Simulation summary

alpha-CaSiO3 in C2/c
functional: r2SCAN+U ΔSCF, scaled to measurement
predicted lowest Ce³⁺ 4f → 5d excitation energy: 3.71 eV

orthorhombic Ga3LaSrO7 in Cmm2
functional: r2SCAN+U ΔSCF, scaled to measurement
predicted lowest Ce³⁺ 4f → 5d excitation energy: 3.52 eV

BaZrTeO6 in P-31c
functional: PBEsol ΔSCF, scaled to measurement
predicted lowest Ce³⁺ 4f → 5d excitation energy: 3.90 eV

monoclinic Y2O4 in C2/m
functional: r2SCAN+U ΔSCF, scaled to measurement
predicted lowest Ce³⁺ 4f → 5d excitation energy: 2.93 eV

triclinic Sr2KSi4O10F in P-1
functional: r2SCAN+U ΔSCF, scaled to measurement
predicted lowest Ce³⁺ 4f → 5d excitation energy: 3.60 eV

trigonal Ta2BaO6 in P-31m
functional: r2SCAN+U ΔSCF, scaled to measurement
predicted lowest Ce³⁺ 4f → 5d excitation energy: 4.13 eV

Gd3YO6 in R-3
functional: r2SCAN+U ΔSCF, scaled to measurement
predicted lowest Ce³⁺ 4f → 5d excitation energy: 3.16 eV

BaGa2GeS6 in P1
functional: PBEsol ΔSCF, scaled to measurement
predicted lowest Ce³⁺ 4f → 5d excitation energy: 3.75 eV

triclinic W4Ba11O23 in P1
functional: r2SCAN+U ΔSCF, scaled to measurement
predicted lowest Ce³⁺ 4f → 5d excitation energy: 2.61 eV

SrY2O4 in Pnma
functional: PBEsol ΔSCF, scaled to measurement
predicted lowest Ce³⁺ 4f → 5d excitation energy: 2.60 eV

rhombohedral YLa3O6 in R-3
functional: r2SCAN+U ΔSCF, scaled to measurement
predicted lowest Ce³⁺ 4f → 5d excitation energy: 3.18 eV

monoclinic Ba3Rb2I8 in C2/m
functional: PBEsol ΔSCF, scaled to measurement
predicted lowest Ce³⁺ 4f → 5d excitation energy: 3.35 eV

yttrium scandium gallium garnet (Ga3Sc2Y3O12)
functional: r2SCAN+U ΔSCF, scaled to measurement
predicted lowest Ce³⁺ 4f → 5d excitation energy: 2.99 eV

CaAl2Se2S2 in Cccm
functional: r2SCAN+U ΔSCF, scaled to measurement
predicted lowest Ce³⁺ 4f → 5d excitation energy: 3.06 eV

aragonite (CaCO3)
functional: r2SCAN+U ΔSCF, scaled to measurement
predicted lowest Ce³⁺ 4f → 5d excitation energy: 3.64 eV

Rb2NaYCl6 in Fm-3m
functional: r2SCAN+U ΔSCF, scaled to measurement
predicted lowest Ce³⁺ 4f → 5d excitation energy: 3.57 eV